First-principles data

r²SCAN+rVV10 gives Sc2ZrNiCu2Al3 (Amm2) (+1.5% biaxial strain parallel to (100)) an average volume per atom of 16.2 Å³ per atom.
PBEsol gives Zr2Co2Au (Immm) an average volume per atom of 15.9 Å³ per atom.
r²SCAN+D3(BJ)-ATM gives C18H12N2S2 (P-1) an average volume per atom of 10.5 Å³ per atom.
r²SCAN gives 2H-LiTaS2 (P63/mmc) (-1.5% [1-100] uniaxial strain) an average volume per atom of 15.5 Å³ per atom.
r²SCAN gives La2FeRhGe4 (Amm2) (+0.75% biaxial strain parallel to (010)) an average volume per atom of 20.1 Å³ per atom.
PBEsol gives VTaNbN3 (P3m1) (3 GPa) an average volume per atom of 9.8 Å³ per atom.
Measurements on unstrained Sn (I41/amd) find a volume of 27.05 Å³/atom (diffraction). r²SCAN+D3(BJ) predicts that Sn (Cmcm) (-1.5% biaxial strain in the (001) plane) has an average volume per atom of 36.8 Å³ per atom.
HSE06 predicts that NbPd2 (Immm) (6 GPa) has an average volume per atom of 15.0 Å³ per atom.
HISS gives NiTlSe (C2/m) an average volume per atom of 23.1 Å³ per atom.
HSE06 predicts that Cd2Si (Fm-3m) has an average volume per atom of 22.2 Å³ per atom.
When GaP (F-43m) is measured, the volume is 20.24 Å³/atom (diffraction). LDA gives hexagonal gallium(III) phosphide an average volume per atom of 20.1 Å³ per atom.
PET-MAD-S 1.6+D3(BJ) (machine-learned potential) predicts that BiS2 (C2/m) has an average volume per atom of 24.0 Å³ per atom.
PBEsol predicts that Ti3Ru5Al4 (Pmm2) has an average volume per atom of 13.9 Å³ per atom.
PET-OMAD-S+D3(BJ) (machine-learned potential) predicts that ordered In0.625Ga0.375Se (P3m1) has an average volume per atom of 25.7 Å³ per atom.
In the lab, unstrained Ca3SnO (Pm-3m) shows a volume of 22.59 Å³/atom (diffraction). HSE12s gives antiperovskite Ca3SnO (+0.75% [111] uniaxial strain) an average volume per atom of 22.7 Å³ per atom.
HISS predicts that FePdS2 (P-6m2) (at 16 GPa) (remark: doubtful) has an average volume per atom of 14.5 Å³ per atom.
optB88-vdW gives SrPb2Te3 (P-3m1) an average volume per atom of 36.5 Å³ per atom.
r²SCAN predicts that SrFeCr2O8 (P-3m1) (+2% [11-20] uniaxial strain) has an average volume per atom of 14.3 Å³ per atom.
PET-OMAD-S (machine-learned potential) gives Hg4SnSe2Te3 (Imm2) an average volume per atom of 25.9 Å³ per atom.
PET-OMAD-S (machine-learned potential) gives Ca2Ir4ZnSn3 (P-4m2) an average volume per atom of 20.1 Å³ per atom.
PBEsol predicts that Zn4InPbSi2As8 (Amm2) (-1% [010] uniaxial strain) has an average volume per atom of 23.3 Å³ per atom.
When BiOF (P4/nmm) is measured, the volume is 14.57 Å³/atom (diffraction). rev-vdW-DF2 gives BiOF (R-3m) an average volume per atom of 16.0 Å³ per atom.
PBEsol predicts that ordered Cs0.5K0.5O (C2/c) has an average volume per atom of 22.3 Å³ per atom.
Experimentally, Pd (Fm-3m) has a volume of 14.75 Å³/atom (diffraction). LDA gives palladium (Im-3m) an average volume per atom of 14.3 Å³ per atom.
MACE-MPA-0 (machine-learned potential) predicts that Sr2Al3GaSe8 (Pm) has an average volume per atom of 27.6 Å³ per atom.
PBEsol predicts that InGaAlN3 (Pmm2) (Pmm2 order with 20% unlike pairs) has an average volume per atom of 12.3 Å³ per atom.
When unstrained Ag3In (Pm-3m) is measured, the volume is 17.79 Å³/atom (diffraction). BLYP gives Ag3In (I4/mmm) (+0.8% [001] uniaxial strain) an average volume per atom of 20.7 Å³ per atom.
r²SCAN+D3(BJ) gives Hf3S5Te (P3m1) an average volume per atom of 23.5 Å³ per atom.
SOGGA11 predicts that YNiCuZn (R3m) (+2% [11-20] uniaxial strain) has an average volume per atom of 18.6 Å³ per atom.
r²SCAN gives Na2BiSbO4 (C2) an average volume per atom of 15.4 Å³ per atom.
rev-vdW-DF2 gives ordered CBr0.5I0.5 (C2/c) an average volume per atom of 24.5 Å³ per atom.
r²SCAN+D3(BJ) predicts that Zr4N4AtI3 (Pmm2) has an average volume per atom of 24.6 Å³ per atom.